- B2 TiRu, +3.6% biaxial (111) strain at constant perpendicular cell length: PBE (remark: without LO-TO splitting) highest Γ-point phonon frequency 193 cm-1
- trigonal MgZn2S3 (magnesium zinc sulfide) [P3m1]: PBEsol ΔEf -1.00 eV atom⁻¹
- tetragonal Ta3TiVC5 (tantalum titanium vanadium carbide) [I4mm], +1.5% [001] uniaxial strain: MACE-MPA-0 (machine-learned potential) volume per atom 10.7 Å3/atom
- monoclinic ordered Ge0.75Si0.25O2 [P2], (001)-plane biaxial strain: +0.5%: r2SCAN volume per atom 8.8 Å3/atom
- trigonal AlB3N2P2 [P3m1], (0001)-plane biaxial strain: +2.4%: GFN1-xTB (tight binding) density of states N(E) averaged over approximately EF ± 0.2 eV 0.183 states/eV per atom, total energy per atom referenced to zero strain 22.02 meV per atom, average in-plane stress (σxx + σyy)/2 (tensile > 0) 12.43 GPa
- AuO2 [Cmcm]: PBE+D3(BJ) volume per atom 13.8 Å3/atom
- trigonal LaSbIn2O6 [P-3m1], 6 GPa: PBEsol cell length a 3.702 Å, length of lattice vector c 12.17 Å, density ρ 6.743 g/cm³, mean nearest-neighbour distance 2.139 Å, minimum distance from In to its nearest neighbors 2.069 Å, distance from In to its farthest first-shell neighbor 2.137 Å
- TaMo3Te8, sheet: r2SCAN mean nearest-neighbour distance 2.737 Å, vertical height h between the lowest and highest atoms 3.686 Å, cell length a 3.589 Å, unit cell dimension b 12.45 Å, mean bond length between the Te site and its 3 nearest neighbours 2.747 Å
- carobbiite (KF), 7.5 GPa: GW (G₀W₀@PBE) theoretical direct band gap 10.69 eV; vs experiment: KF (rock salt, Fm-3m) at ambient pressure: band gap 10.8 eV (mostly low-temperature values)
- monoclinic intermetallic CrMnPt2Cd2 [Pm]: PET-OMat-S (machine-learned potential) volume per atom 21.2 Å3/atom
- Si2SeCTe5 [P3m1], at 2 GPa: rev-vdW-DF2 volume per atom 23.5 Å3/atom
- ordered AlSe0.5S0.5, two-dimensional crystal: PBEsol average in-plane Young's modulus of the sheet 75.73 N/m
- 3R-AgNiO2 [R-3m]: PET-OMat-S (machine-learned potential) volume per atom 12.0 Å3/atom; vs experiment: volume 11.45 Å³/atom (diffraction)
- hexagonal ordered GaTe0.5Se0.5 [P6_3mc], (0001)-plane biaxial strain: -3%: PBE+D3(BJ) relative change in the (0001) interplanar spacing 1.563 %
- tetragonal intermetallic RuAl [P4/mmm], at the lattice parameters of RuNi: PBE lowest q = 0 optical phonon frequency ν_opt (minus sign if imaginary) 265.5 cm-1
- rhombohedral Mg3S2Se [R3]: PET-MAD-S 1.6+D3(BJ) (machine-learned potential) volume per atom 23.5 Å3/atom